{"compound": "SnHfO4", "space_group": "P-42_1m", "system": "-3% uniaxial deformation along [110]", "method": "r2SCAN meta-GGA", "hole effective mass mh* harmonically averaged over directions [m_e]": 1.707, "ΔE vs. the undeformed cell [meV per atom]": 14.33, "uniaxial tensile stress (negative in compression) [GPa]": -12.29}
{"compound": "TiMoIr3Co3", "space_group": "P-4m2", "system": "+2% equibiaxial strain in (001), other strain components zero", "method": "DFT (PBE)", "N(E) within ~0.2 eV of EF [states/eV per atom]": 0.763, "ΔE vs. the undeformed cell [meV per atom]": 18.80, "mean in-plane stress (negative in compression) [GPa]": 11.14}
{"compound": "zirconium silicate (ZrSiO4)", "space_group": "P4/nbm", "method": "r2SCAN meta-GGA", "lattice parameter a [Å]": 5.096, "lattice constant c [Å]": 4.511, "density [g/cm³]": 5.196, "average distance from each atom to its closest neighbor [Å]": 1.753, "distance from silicon to the closest atom in its first coordination shell [Å]": 1.661, "longest Si–neighbour distance in the first coordination sphere [Å]": 1.661, "measured": "ZrSiO4 (phase not stated): density = 4.6 g/cm³ (tetragonal)"}
{"compound": "Mo2SSe3", "space_group": "P3m1", "method": "DFT-LDA", "V/N [Å³/atom]": 19.1}
{"compound": "Sn2STe", "space_group": "Cm", "system": "-3% uniaxial deformation along [100]", "method": "r2SCAN meta-GGA", "ΔE vs. the undeformed cell [meV per atom]": 2.050, "uniaxial tensile stress (negative in compression) [GPa]": -0.752}
{"compound": "Al4TeSe2S", "system": "atomically thin sheet", "method": "HSE06@PBE", "computed VBM–CBM gap [eV]": 2.26}
{"compound": "YIn2GaO6", "space_group": "R3", "method": "revTPSS", "computed minimum direct band gap [eV]": 2.300}
{"compound": "zirconium titanate (ZrTiO4)", "space_group": "P-4m2", "method": "DFT-LDA", "V/N [Å³/atom]": 10.1}
{"compound": "Na2SrV4O12", "space_group": "P4/nbm", "system": "-3% uniaxial deformation along [110]", "method": "DFT (PBEsol)", "ΔE vs. the undeformed cell [meV per atom]": 2.534, "uniaxial tensile stress (negative in compression) [GPa]": -1.776}
{"compound": "RuCo", "space_group": "Pm", "system": "+1.5% equibiaxial strain in (001), other strain components zero", "method": "DFT-LDA", "magnetic moment [Bohr magnetons per atom]": 0.38}
{"compound": "CdZn3Se4", "space_group": "Pmm2", "system": "+3.6% biaxial strain parallel to (100)", "method": "Stillinger-Weber (force field)", "ΔE vs. the undeformed cell [meV per atom]": 21.92, "mean in-plane stress (negative in compression) [GPa]": 3.934}
{"compound": "iron (Fe)", "space_group": "I4/mmm", "system": "-0.5% biaxial strain parallel to (001)", "method": "MACE-MPA-0 (machine-learned potential)", "V/N [Å³/atom]": 10.2, "measured": "unstrained Fe (Im-3m): volume = 11.84 Å³/atom (diffraction)"}
{"compound": "ZnSiN2", "space_group": "P-6m2", "method": "PET-OMAD-S (machine-learned potential)", "remark": "without LO-TO splitting", "highest Γ-point phonon frequency [1/cm]": 642}
{"compound": "potassium orthovanadate (K3VO4)", "space_group": "I-42m", "method": "r2SCAN meta-GGA", "remark": "doubtful", "hole effective mass mh* harmonically averaged over directions [m_e]": 5.603}
{"compound": "Mg2SSe", "space_group": "F-43m", "method": "PET-OMat-S (machine-learned potential)", "heat of formation [eV/atom]": -1.33}
{"compound": "HfTiW4", "space_group": "F-43m", "method": "r2SCAN meta-GGA", "N(E) within ~0.2 eV of EF [states/eV per atom]": 0.375}